Formula & Symmetry & lab value & Method & Lattice parameter a [Å] & b-axis lattice constant [Å] & Length of lattice vector c [Å] \\
\hline
ZnBaOS & Cmcm, orthorhombic & a = 3.962, b = 12.854, c = 6.117 Å (240 K, diffraction, on the paper's own axes) & vdW-DF2 & 4.049 & 13.345 & 6.297 \\